First-principles data

Formula  Space group  System  lab value  Functional  Remark  Result
tetragonal ScBiRu$_2$O$_6$  P4/mmm  -  -  GGA-PBE  -  volume per atom 12.3 Å^3/atom
rhombohedral MgZnSnSiO$_6$  R3  -  -  GGA-PBE  -  ΔE$_f$ -2.08 eV/atom
hexagonal BaH$_2$  -  -  -  TPSS  -  computed band gap 2.12 eV
trigonal Se  P3$_2$21  under +6.75% shear between [1$\bar{1}$00] and [0001]  -  LDA  -  lowest zone-centre optic mode frequency (negative when imaginary) 122.9 cm^-1
trigonal Al$_2$NP  P3m1  (0001)-plane biaxial strain: +2%  -  AM05  -  volume per atom 15.4 Å^3/atom
CsCl-type RuAl  -  using the RuGa cell parameters  unstrained RuAl (Pm-3m): bulk modulus = 208 GPa  GGA-PBE  -  bulk modulus 183 GPa
OsAl2  Immm  -  -  GGA-PBEsol  doubtful: it includes the strain energy of another functional's geometry  ΔE$_f$ -0.16 eV/atom
Al2PAs  P3m1  +3% uniaxial strain along [0001], other dimensions held  -  LDA  -  computed band gap 1.08 eV
HfWO5  Pmn21  -1% uniaxial strain along [001]  -  GGA-PBE  -  volume per atom 14.5 Å^3/atom
tetragonal HfZrGe$_2$O$_8$  I$\bar{4}$  -  -  SevenNet-l3i5 (machine-learned potential)  -  volume per atom 10.7 Å^3/atom
rocksalt ZrN  -  -  -  LDA  -  mean density of states in a window of roughly ±0.2 eV centred on E$_F$ 0.327 states/eV per atom; mean magnitude of the group velocity on the Fermi surface 10.34 10⁵ m/s
tetragonal TiAlN$_2$  P$\bar{4}$m2  -  -  PET-MAD-S 1.6 (machine-learned potential)  -  lowest zone-centre optic mode frequency (negative when imaginary) 290.1 cm^-1
cubic AlPt$_3$  -  -  -  MACE-MPA-0 (machine-learned potential)  -  volume per atom 15.1 Å^3/atom
monoclinic SnSi$_6$C$_3$  Cm  under 3 GPa pressure  -  GGA-PBEsol  -  mean density of states in a window of roughly ±0.2 eV centred on E$_F$ 0.211 states/eV per atom
WTe$_2$  -  two-dimensional structure, uniaxial strain of -1.6% in the sheet plane, transverse to the shortest primitive vector  -  HSE06@PBE  doubtful: the step to a band edge, which was taken from another method's bands, may not hold here  computed minimum direct band gap 1.883 eV
Ga4TeSeS2  Fmm2, No. 42  -  -  GGA-PBEsol  -  ΔE$_f$ -0.37 eV/atom
orthorhombic BaCuF$_4$  Cmc2$_1$  -1% uniaxial deformation along [100]  unstrained BaCuF4 (Cmc21): volume = 14.46 Å³/atom (diffraction)  PET-OMat-S (machine-learned potential)  -  volume per atom 15.2 Å^3/atom
tetragonal CsRbGe$_2$Br$_6$  P4/mmm  -  -  PBE+D3(BJ)  -  m$_e$* 0.14 m0
tetragonal LiAsCr$_4$O$_8$  I$\bar{4}$m2  (001)-plane biaxial strain: +1%  -  revPBE  -  magnetic moment per atom 0.00 μB/atom
cinnabar-type CdTe  -  -  CdTe (F-43m): band gap = 1.56 eV (0 K)  HSE06@PBE  -  computed minimum direct band gap 0.894 eV
Ag2CoGeO4  P-3m1  +2% biaxial strain in the (10-10) plane, other dimensions held  -  PBE+D3(BJ)  -  mean density of states in a window of roughly ±0.2 eV centred on E$_F$ 0.320 states/eV per atom; E$_{strained}$ − E$_{unstrained}$ 4.952 meV/atom; avg. in-plane stress (+ = tension) 3.209 GPa
orthorhombic OsSe$_2$  Pnnm  -  -  GGA-PBEsol  -  m$_e$* 0.31 m0
cubic CdMgGa$_4$O$_8$  F$\bar{4}$3m  (001)-plane biaxial strain: -2%  -  SevenNet-0 (machine-learned potential)  -  volume per atom 11.3 Å^3/atom
trigonal TiTaNbC$_3$  P$\bar{3}$m1  ordered P$\bar{3}$m1 structure with 0% unlike-atom pairs  -  GGA-PBEsol  -  ΔE$_f$ -0.77 eV/atom
monoclinic P$_4$S$_3$Se$_3$  Cm  -  -  PBE+D3(BJ)  -  lattice parameter a 12.80 angstrom; b-axis lattice constant 3.479 angstrom; unit-cell edge length c 8.918 angstrom; mass per unit volume 3.822 g/cc; ⟨d$_{NN}$⟩ 2.307 angstrom; ∠(a, c) of the conventional cell 92.06 °
orthorhombic InAlPAs  Pmm2  under +3% shear between [100] and [001]  -  PBE0  -  computed minimum direct band gap 2.509 eV
rocksalt VH  -  -  -  r²SCAN  -  mean density of states in a window of roughly ±0.2 eV centred on E$_F$ 0.765 states/eV per atom; mean magnitude of the group velocity on the Fermi surface 2.874 10⁵ m/s
rhombohedral Bi$_3$AlO$_6$  R3  -  -  SevenNet-l3i5 (machine-learned potential)  -  ΔE$_f$ -1.55 eV/atom
trigonal HfTaVN$_3$  P3m1  using the HfTaNbN$_3$ cell parameters  -  GGA-PBEsol  -  mean density of states in a window of roughly ±0.2 eV centred on E$_F$ 0.604 states/eV per atom
rhombohedral HfSnO$_4$  R$\bar{3}$m  -  -  GGA-PBEsol  -  volume per atom 10.8 Å^3/atom
orthorhombic Zr$_2$Ag  Cmcm  -  -  GGA-PBE  -  mean density of states in a window of roughly ±0.4 eV centred on E$_F$ 1.128 states/eV per atom; energy relative to the ordered I4/mmm structure 127.3 meV/atom
GaB2N2P  P3m1  -  -  LAK  -  computed band gap 1.19 eV